We ran DFT-r2SCAN on LuNb₂O₈Sc in Cm, no. 8 and found that its volume is 14.3 Å3/atom.

When Mg2RuGa3 in R-3m is calculated with DFT-HSE06, the volume is 16.5 Å3/atom.

We ran DFT-HSE06 on CoRbSe₂ in I4̄m2, no. 119 and found that its volume is 25.6 Å3/atom.

When Al₂CuTi in I4̄m2, no. 119 is calculated with DFT-r2SCAN, the volume is 14.7 Å3/atom.

We ran DFT-HSE06 on Fe₂LaSi in R3̄m, no. 166 (remark: doubtful) and found that its volume is 19.9 Å3/atom.

We ran AM05 on Ca2AlNbO6 in Fm-3m and found that its volume is 11.3 Å3/atom.

We ran DFT-PBEsol on BaO₆PdTe₂ in C2/c, no. 15 and found that its volume is 17.8 Å3/atom.

When BGa₂InSb₄ in Pm, no. 6 is calculated with DFT-r2SCAN, the volume is 27.5 Å3/atom.

We ran DFT-r2SCAN on BeGeK₂Te₄ in I4̄, no. 82 (+2% equibiaxial strain in (001)) and found that its volume is 34.3 Å3/atom.

When CLiSc in F4̄3m, no. 216 (-2% uniaxial strain parallel to [111]) is calculated with SCAN, the volume is 12.3 Å3/atom.

When Rb2CdFCl3 in Immm is calculated with DFT-PBEsol, the volume is 27.0 Å3/atom.

When Ga₂NiY in R3̄m, no. 166 is calculated with PET-OMat-S (machine-learned potential), the volume is 18.3 Å3/atom. In the lab, Ga2NiY (Cmcm) shows a volume of 17.18 Å³/atom (diffraction).

When Br₂ClNa₃ in P3̄m1, no. 164 is calculated with DFT-HSE06, the volume is 25.4 Å3/atom.

We ran rSCAN on MgO and found that its volume is 9.3 Å3/atom. As measured, it has a volume of 9.31 Å³/atom (296 K, diffraction).

When MgNi₂Zr in Immm, no. 71 is calculated with mBEEF, the volume is 14.8 Å3/atom.

We ran r²SCAN+D3(BJ)-ATM on BaO₄Sr in Pmmm, no. 47 (1/1 SL) and found that its volume is 16.7 Å3/atom.